{"compound": "Ru5Ir4", "space_group": "I4/mmm", "system": "(100) surface, 16.1 Å film", "method": "PBEsol", "surface energy [J/m2]": 3.46}
{"compound": "Zn2Zr3Sc2", "space_group": "R3m, #160", "system": "Mg at the Zn position (MgZn) (next to 4 Sc, 3 Zn and 4 Zr), 1 in 8", "method": "HSE06", "remark": "doubtful: the average over energy may be far from the value at the Fermi level itself, and can even change the other way", "density of states within about 0.4 eV of the Fermi level [states/eV per atom]": 0.481}
{"compound": "HfSc2Ca3As6", "space_group": "C2/m, #12", "system": "(010)-oriented surface, 5.9 Å film", "method": "HSE06", "theoretical band gap [eV]": 0.00}
{"compound": "Al5InSb6", "space_group": "Pm, #6", "system": "neutral vacancy on the Sb sublattice (VSb) (site 5 of 6), 24-atom cell, from the pure elements", "method": "LDA", "remark": "doubtful: it includes the strain energy of another functional's geometry", "defect formation energy [eV]": 3.47}
{"compound": "TiSn2O4", "space_group": "P42/mbc, #135", "system": "H at the O position (HO) (next to 1 Sn and 2 Ti), 1 in 16", "experimental value": "undoped TiSn2O4 (P42/mbc): band gap 1.5 eV (powder, surface photovoltage spectroscopy)", "method": "HSE06", "remark": "doubtful", "theoretical widest gap near the Fermi level [eV]": 1.339}
{"compound": "AuRuTa", "space_group": "I4mm, #107", "system": "(110)-oriented surface, 9.3 Å film", "method": "r2SCAN", "work function [eV]": 4.87}
{"compound": "In2PtHf6", "space_group": "P-62m, #189", "system": "neutral In antisite on the Hf site (InHf) (14-fold site), 27-atom cell, from the pure elements", "method": "MACE-MPA-0 (machine-learned potential)", "defect formation energy [eV]": 0.27}
{"compound": "CuGeAsS", "space_group": "R3m, #160", "system": "P at the As position (PAs), 12.5% P", "method": "HISS", "density of states within about 0.4 eV of the Fermi level [states/eV per atom]": 0.006}
{"compound": "Na2ThAs2", "space_group": "P-3m1", "system": "(10-11) surface, 6.9 Å film", "method": "MACE-MPA-0 (machine-learned potential)", "surface energy [J/m2]": 1.07}
{"compound": "Sn2ZnAg6", "space_group": "Immm, #71", "system": "(110)-oriented surface, 8.5 Å film", "method": "HSE06", "remark": "doubtful", "density of states within about 0.2 eV of the Fermi level [states/eV per atom]": 0.274}
{"compound": "In2MnGeO6", "space_group": "R3, #146", "system": "neutral vacancy on the In sublattice (VIn) (site 2 of 2), 40-atom cell, from the pure elements", "method": "PBEsol", "defect formation energy [eV]": 2.52}
{"compound": "Tl4LiF5", "space_group": "I4/m, #87", "system": "O at the F position (OF) (2-fold site), 1 in 15", "method": "HSE06", "remark": "doubtful: the moment doesn't fit the electron count, so bands are partly filled on this k-mesh", "theoretical widest gap near the Fermi level [eV]": 2.452, "theoretical gap between filled and empty levels [eV]": 0.000, "net spin moment of the cell [μB]": 0.500, "largest spin moment on one atom [μB]": 0.172}